According to r2SCAN+D4, YAB (YAl3(BO3)4) in R32 has a longitudinal speed of sound of 9.38 km/s, a transverse speed of sound of 4.96 km/s and a Debye temperature of 785 K. Experiment gives it a Debye temperature of 820 K (calorimetric, approximate value, from 1.5-25 K data, specific heat).
At the BEEF-vdW level, spinel Cr₂HgSe₄ shows a longitudinal speed of sound of 3.74 km/s, a transverse speed of sound of 1.88 km/s and a Debye temperature of 216 K. Experimentally, Cr2HgSe4 (Fd-3m) has a Debye temperature of 540 K (spinel, high temperature range).
According to r2SCAN, A15 IrV₃ in #223 has a longitudinal speed of sound of 6.40 km/s, a transverse speed of sound of 3.55 km/s and a Debye temperature of 493 K. In experiments on IrV3 (Pm-3n), the Debye temperature is 460 K (calorimetric, specific heat).
According to PBE, Eu₂O₆S in #15 has a longitudinal speed of sound of 4.88 km/s, a transverse speed of sound of 2.43 km/s and a Debye temperature of 346 K. When it is measured, the Debye temperature is 360 K (powder, calorimetric, common value for Y, La and Eu compounds, +/-50 K, heat-pulse calorimetry).